First-principles data

Within DFT (r2SCAN), TiCrBe₄ in P3̄m1, trigonal is found to have a volume per atom of 10.3 Å³/atom. manganese(III) chloride (MnCl₃) in R3, rhombohedral was studied in r2SCAN+rVV10, where its magnetic moment equals 0.00 μ_B/atom. Within DFT (PBE), Sn2Se3 in Cmcm is found to have a formation energy per atom of -0.33 eV/atom. Within DFT (r2SCAN), Zr₅Rh₃ in P6₃/mcm, hexagonal is found to have a magnetic moment of 0.00 μ_B/atom. Within DFT (r2SCAN), LuCuAs₂ in P4/nmm, tetragonal is found to have a bulk modulus B of 99 GPa. Within r2SCAN+rVV10, δ-cesium lead iodide is found to have a formation energy per atom of -1.20 eV/atom. When it is measured, the formation enthalpy is -538.9 kJ/mol (solution calorimetry in DMSO). Within r2SCAN+rVV10, Rb₂LiScI₆ in Fm3̄m, cubic is found to have a formation energy per atom of -1.52 eV/atom. KCd₃InO₅ in P2/m, monoclinic was studied in DFT (r2SCAN), where its mass density equals 6.93 g/cm3 and its cohesive energy Ec equals 3.52 eV/atom. Tl₂PtI₄ in P2₁/c, monoclinic was studied in r2SCAN+rVV10, where its formation energy per atom equals -0.47 eV/atom. potassium ferrite (KFeO₂) in I4̄2d, tetragonal was studied in DFT (PBE), where its mass density equals 3.27 g/cm3 and its cohesive energy Ec equals 4.53 eV/atom. NaBF4 in P3121 was studied in DFT (PBE), where its theoretical direct band gap equals 7.75 eV. CsTeSe₃ in P2₁/c, monoclinic was studied in r2SCAN+rVV10, where its magnetic moment equals 0.00 μ_B/atom. BaMg2As2 in I4/mmm was studied in DFT (r2SCAN), where its mass density equals 4.31 g/cm3, its energy above the convex hull of competing phases equals 35 meV atom⁻¹ and its cohesive energy Ec equals 3.36 eV/atom. BaIr2As2 in P3221 was studied in r2SCAN+rVV10, where its mass density equals 10.40 g/cm3, its energy above the convex hull of competing phases equals 32 meV atom⁻¹ and its cohesive energy Ec equals 5.42 eV/atom. Within DFT (r2SCAN), Cr₂MoTe₆ in P3m1, trigonal is found to have a volume per atom of 27.8 Å³/atom. cobalt trifluoride (CoF₃) in P4₂/mnm, tetragonal was studied in r2SCAN+U, where its site magnetic moment (max.) equals 3.09 μ_B, its μ0M equals 0.00 T and its ferromagnetic stabilization energy relative to the lowest competing magnetic order equals -83 meV per magnetic atom. In experiments on CoF3 (rhombohedral VF3 type, R-3c), the ordered moment is 4.4 μB (for Co, neutron diffraction). Within r2SCAN+rVV10, Tl2HfCl2F4 in I4/mmm is found to have a formation energy per atom of -2.70 eV/atom. Within r2SCAN+rVV10, technetium tribromide (TcBr₃) in C2/c, monoclinic is found to have a volume per atom of 25.8 Å³/atom. When TcBr3 (Pmmn) is measured, the volume is 26.39 Å³/atom (149 K, diffraction). Within r2SCAN+rVV10, BaSrBi in I4/mmm, tetragonal is found to have a magnetic moment of 0.00 μ_B/atom. Within DFT (r2SCAN), MgCrAs in P4/nmm, tetragonal is found to have a volume per atom of 17.7 Å³/atom. TlSnF₃ in P2₁, monoclinic was studied in r2SCAN+rVV10, where its mass density equals 6.85 g/cm3 and its cohesive energy Ec equals 3.94 eV/atom. Bi₄Te₂S in R3̄m, rhombohedral was studied in r2SCAN+D4, where its volume per atom equals 33.0 Å³/atom. scandium oxide (Sc₂O₃) in R3̄c, rhombohedral was studied in DFT (PBE), where its mass density equals 3.85 g/cm3, its energy above the convex hull of competing phases equals 39 meV atom⁻¹ and its cohesive energy Ec equals 7.03 eV/atom. As measured, Sc2O3 (Ia-3) has a density of 3.864 g/cm³ (powder, given as specific gravity) and a cohesive energy of 7.07 eV per atom (heats of formation). CaEu₂Cl₆ in P3̄, trigonal was studied in DFT (r2SCAN), where its site magnetic moment (max.) equals 6.89 μ_B, its μ0M equals 0.73 T and its ferromagnetic stabilization energy relative to the lowest competing magnetic order equals 1 meV per magnetic atom. CaHgSn in P6₃mc, hexagonal was studied in DFT (r2SCAN), where its volume per atom equals 26.3 Å³/atom. Within r2SCAN+U, LiNiInF6 in P321 is found to have a mass density of 4.69 g/cm3 and an energy above the convex hull of competing phases of 2 meV atom⁻¹. TiMnCo in Imma, orthorhombic was studied in DFT (r2SCAN), where its magnetic moment equals 1.01 μ_B/atom. Within DFT (r2SCAN), V₅AlB₂ in I4/mcm, tetragonal is found to have a volume per atom of 11.6 Å³/atom. Within DFT (r2SCAN), NbNiAl in F4̄3m, cubic is found to have a volume per atom of 15.8 Å³/atom. (H₃O)Cl₃·H₂O in Pc, monoclinic was studied in r2SCAN+D4, where its volume per atom equals 14.3 Å³/atom. Within DFT (r2SCAN), PbTe2F10 in P-4m2 is found to have a formation energy per atom of -2.31 eV/atom. Within DFT (r2SCAN), LuIrSn in F4̄3m, cubic is found to have a magnetic moment of 0.00 μ_B/atom.